Computed values

r2SCANh predicts that La2BiAlO6 (space group R-3) has a calculated band gap Eg of 2.9 eV. PBE+D3(BJ) gives a sheet of Hf2Zr2S5Se3 (space group Cm) (1 layer) an ionization energy of 5.9 eV. HSE gives the (110) surface plane of tetragonal ordered Mg0.5Zn0.5O (space group P4/mmm) (8.6 Å thin film) a calculated band gap Eg of 2.8 eV. Experiment gives Mg0.5Zn0.5O (alloy, P63mc) a band gap of 4.5 eV (film). LDA gives the (001) surface plane of cubic sodium tetrathioarsenate (space group I-43m) (17.5 Å thin film) an ionization energy of 6.1 eV. GGA-PBE predicts that the Ga_Si defect in willemite-II trisilicon tetranitride (1-in-12 replacement) has a ΔE_sub of 3.0 eV. PBE+D3(BJ) gives an atomically thin sheet of monoclinic copper dibromide (space group C2/m) (4 layers thick) a work function of 5.9 eV. r²SCAN predicts that the Ga_Sn defect (site 1 of 2) in orthorhombic Mg1 O10 Sn4 Zn1 (space group Amm2) (1-in-12 replacement) (remark: doubtful) has a M_tot per cell of 1 Bohr magnetons. GGA-PBEsol predicts that the (001) surface plane of rock salt zirconium(IV) carbide (space group Fm-3m) (11.7 Å thin film) has an E_surf of 1.8 J/m². Experimentally, ZrC (Fm-3m) has a mean surface energy of 0.9 J/m². GGA-PBEsol gives the (11-20) surface plane of rhombohedral Lu1 Ni2 Sb2 Sc1 (space group R3m) (8.6 Å thin film) a mean distance to the closest neighbouring atom of 2.544 Å, a geometric slab thickness excluding atomic radii of 6.761 Å and a shortest interatomic contact of 2.426 Å. optB88-vdW gives the (001) surface of CsI3 (space group Pnma) (10.1 Å film) a calculated band gap Eg of 1.6 eV. In experiments on bulk CsI3 (Pnma), the band gap is 1.79 eV (single crystal). GGA-PBEsol predicts that rhombohedral Al1 Ga1 O3 (space group R32) has a cell length a of 4.891 Å and a unit cell dimension c of 13.23 Å. r²SCAN gives orthorhombic Al1 Cs1 O1 S1 (space group Imma) (remark: doubtful: it includes the strain energy of another functional's geometry) a heat of formation of -2.1 eV/atom. GGA-PBEsol predicts that monoclinic Al2 B3 In1 N6 (space group Cm) has an average bond length from Al to its 4 closest atoms of 1.864 Å and an average bond length from In to its 4 closest atoms of 2.108 Å. RPBE gives rhombohedral In1 O6 Ti3 (space group R3) (remark: doubtful: it includes the strain energy of another functional's geometry) a heat of formation of -2.4 eV/atom. vdW-DF-cx gives rutile ruthenia a density of electronic states g(E) within roughly 0.4 eV on either side of the Fermi level of 0.661 states/eV per atom. rSCAN predicts that an atomically thin sheet of rhombohedral Ge1 Sb1 Sc1 Te4 (space group R3m) (2 layers thick) (remark: doubtful) has an electron affinity of 4.6 eV. GGA-PBEsol predicts that the (11-20) surface plane of WC-type tantalum(III) nitride (8.8 Å thin film) has an E_surf of 3.5 J/m². GGA-PBEsol gives the (11-20) surface plane of trigonal C2 Ge1 Si2 Sn1 (space group P3m1) (3.5 Å thin film) an E_surf of 0.8 J/m². GGA-PBEsol predicts that the (110) surface plane of tetragonal In1 Pb1 Te2 (space group P4/mmm) (9.5 Å thin film) has an E_surf of 0.2 J/m². vdW-DF-C09 gives an atomically thin sheet of 1T-cobalt ditelluride (thickness 1 layer) a cleavage energy Ecl of 1.0 J/m². GGA-PBE predicts that the (111) surface plane of cubic In2 Pt1 (space group Fm-3m) (14.7 Å thin film) has a work function of 4.1 eV. r²SCAN gives the Si_Al defect (site 2 of 3) in trigonal ordered Ga0.5Al0.5N (space group P3m1) (1-in-12 replacement) a cell length a of 3.148 Å, a unit cell dimension c of 15.31 Å, an average distance from the dopant site to its 4 nearest neighbors of 1.799 Å and a volume change per atom of 0.319 %. GGA-PBE predicts that the Nb_Zr defect in rhombohedral Mo1 Rh3 Zr2 (space group R-3m) (biaxially strained by -1.5% in the (0001) plane ({111} in cubic notation), substituted fraction 1/8) has a density of electronic states g(E) within roughly 0.4 eV on either side of the Fermi level of 0.917 states/eV per atom. PBEsol+D3(BJ) gives monoclinic ordered BiBr0.5I2.5 (space group Cm) a calculated Eg (direct) of 2.148 eV.